ordered Zr0.5Ti0.5N [No. 123] | DFT (PBE) | lattice constant a: 3.147 Å | lattice constant c: 4.429 Å | density: 6.326 g/cm³ | mean distance to the nearest neighbour: 2.215 Å | shortest distance from Ti to its first shell of neighbours: 2.215 Å | longest distance from Ti to its first shell of neighbours: 2.225 Å
LaScAl2O6 [P4/mmm], at 10 GPa | DFT (PBE) | lattice constant a: 3.684 Å | lattice constant c: 7.351 Å | density: 5.556 g/cm³ | mean distance to the nearest neighbour: 1.975 Å | shortest distance from O to its first shell of neighbours: 1.780 Å | longest distance from O to its first shell of neighbours: 1.895 Å
TiRhCoAl [P4mm] | DFT (PBE) | lattice constant a: 3.035 Å | lattice constant c: 5.812 Å | density: 7.341 g/cm³ | mean distance to the nearest neighbour: 2.561 Å
MgCdZn4O6 [No. 10] | DFT (r2SCAN) | lattice constant a: 5.362 Å | lattice constant b: 3.069 Å | lattice constant c: 7.515 Å | density: 6.637 g/cm³ | mean distance to the nearest neighbour: 2.136 Å | β of the conventional cell: 90.00 °
wurtzite indium monophosphide [No. 186] | DFT (PBE) | lattice constant a: 4.208 Å | lattice constant c: 6.903 Å | density: 4.573 g/cm³ | mean distance to the nearest neighbour: 2.579 Å; vs experiment: InP (P63mc): a = 4.142, c = 6.801 Å (nanostructure, X-ray diffraction); InP (zincblende, F-43m): density 4810 kg/m³ (298 K)
MoPt2Si3 [No. 26] | DFT (r2SCAN) | lattice constant a: 3.493 Å | lattice constant b: 9.206 Å | lattice constant c: 5.500 Å | density: 10.71 g/cm³ | mean distance to the nearest neighbour: 2.436 Å; vs experiment: a = 3.484, b = 9.151, c = 5.482 Å (293 K, diffraction, on the paper's own axes)
ordered In0.5Ga0.5Te [No. 23], ε_biax = +1.6% in the (001) plane | DFT (PBE) | lattice constant a: 7.122 Å | lattice constant b: 8.530 Å | lattice constant c: 8.377 Å | density: 5.740 g/cm³ | mean distance to the nearest neighbour: 2.925 Å | shortest distance from Te to its first shell of neighbours: 2.699 Å
ZnSnO3 (zinc tin trioxide) [No. 12], under uniaxial strain of +3% in the [001] direction | DFT (PBE) | lattice constant a: 12.90 Å | lattice constant b: 3.271 Å | lattice constant c: 6.360 Å | density: 5.955 g/cm³ | mean distance to the nearest neighbour: 1.995 Å | shortest distance from O to its first shell of neighbours: 1.938 Å
Ta2NbN3 [No. 174], ε_biax = -3.6% in the (0001) plane | DFT (PBE) | lattice constant a: 5.046 Å | lattice constant c: 2.981 Å | density: 12.55 g/cm³ | mean distance to the nearest neighbour: 2.051 Å | shortest distance from Ta to its first shell of neighbours: 2.002 Å | longest distance from Ta to its first shell of neighbours: 2.143 Å
ordered Sc0.6In0.2Al0.2N [No. 107] | DFT (PBEsol) | lattice constant a: 3.150 Å | lattice constant c: 22.23 Å | density: 5.220 g/cm³ | mean distance to the nearest neighbour: 2.130 Å | shortest distance from N to its first shell of neighbours: 2.021 Å | longest distance from N to its first shell of neighbours: 2.424 Å
ordered GaAs0.75Sb0.25 [No. 38] | DFT (PBEsol) | lattice constant a: 4.086 Å | lattice constant b: 8.181 Å | lattice constant c: 11.56 Å | density: 5.376 g/cm³ | mean distance to the nearest neighbour: 2.475 Å
TaTi2PdSi4 [No. 47], at a pressure of 20 GPa | DFT (PBEsol) | lattice constant a: 3.606 Å | lattice constant b: 4.057 Å | lattice constant c: 7.101 Å | density: 7.920 g/cm³ | mean distance to the nearest neighbour: 2.511 Å | shortest distance from Si to its first shell of neighbours: 2.488 Å
HfCoIr2Si4 [No. 6], ε_biax = -1.5% in the (001) plane | DFT (PBEsol) | lattice constant a: 5.408 Å | lattice constant b: 3.617 Å | lattice constant c: 5.848 Å | density: 10.87 g/cm³ | mean distance to the nearest neighbour: 2.342 Å | shortest distance from Co to its first shell of neighbours: 2.193 Å
wurtzite cadmium(II) selenide | DFT-LDA | lattice constant a: 4.241 Å | lattice constant c: 6.932 Å | density: 5.888 g/cm³ | mean distance to the nearest neighbour: 2.597 Å | shortest distance from Cd to its first shell of neighbours: 2.597 Å | longest distance from Cd to its first shell of neighbours: 2.601 Å; vs experiment: a = 4.3, c = 7.002 Å (wurtzite), density 5.74 g/cm³ (300 K)
NaLaZr2O6 [No. 121] | DFT (PBE) | lattice constant a: 5.735 Å | lattice constant c: 8.389 Å | density: 5.301 g/cm³ | mean distance to the nearest neighbour: 2.195 Å | shortest distance from Zr to another atom: 2.097 Å
Al2PBi [R-3m], +1.2% biaxial strain in the (0001) plane | DFT (PBEsol) | lattice constant a: 3.735 Å | lattice constant c: 20.57 Å | density: 5.893 g/cm³ | mean distance to the nearest neighbour: 2.655 Å | shortest distance from Bi to its first shell of neighbours: 3.001 Å | longest distance from Bi to its first shell of neighbours: 3.001 Å